Calculated properties

LiFeP2O7 (space group P21), spins ferromagnetic by hybrid DFT (HSE06) -> calculated band gap 3.65 eV [experiment: LiFeP2O7 (P21): optical gap 2.58 eV (single crystal, absorption edge in optical transmission)]
CdSSeZn (space group No. 156), [0001] axis strained uniaxially by +1.2% by HSEsol -> calculated smallest direct gap 1.531 eV [experiment: Cd0.5Zn0.5S0.5Se0.5 (wurtzite, P63mc): band gap 2.43 eV (film, 300 K, optical transmission)]
rutile GeO2 (space group No. 136) by PW91 -> volume 9.8 Å³ per atom [experiment: volume 9.20 Å³/atom (diffraction)]
monoclinic AlNbO4, +4.5% biaxial strain parallel to (100), zero out-of-plane strain by DFT (PBE) -> energy relative to the unstrained cell 53.32 meV/atom, mean in-plane stress, positive in tension 14.02 GPa
ilmenite-type LiO3Ta by HSE06@PBE -> calculated smallest direct gap 6.267 eV [experiment: LiO3Ta (R3c): smallest direct gap 4.9 eV (298 K)]
In8N5P3 (space group P3m1) by PET-OMat-S (machine-learned potential) -> shear modulus (Hill average) 36.10 GPa, Young's modulus (Hill average) 94.77 GPa, elastic constant C11 130.9 GPa, elastic constant C12 55.76 GPa, elastic constant C13 58.95 GPa, elastic constant C33 151.0 GPa
InN4ScY2 (space group No. 139), biaxially strained by -1% in the (110) plane by DFT (PBE) -> volume 13.4 Å³ per atom
AlLa2O6Sc (space group No. 148) by DFT (PBEsol) -> energy of formation -3.53 eV per atom
YScO3 (space group I4/mcm) by hybrid DFT (HSE06) -> calculated smallest direct gap 4.576 eV
AuH4Y (space group No. 65) by r2SCAN+rVV10 -> density of states within about 0.2 eV of the Fermi level 0.073 states/eV per atom
Sc5AlN6 (space group P-6m2) by r2SCAN+rVV10 -> energy of formation -1.97 eV per atom
Al3As2P (space group No. 119), lattice parameters set to Ga3PAs2 values by DFT (r2SCAN) -> calculated smallest direct gap 2.197 eV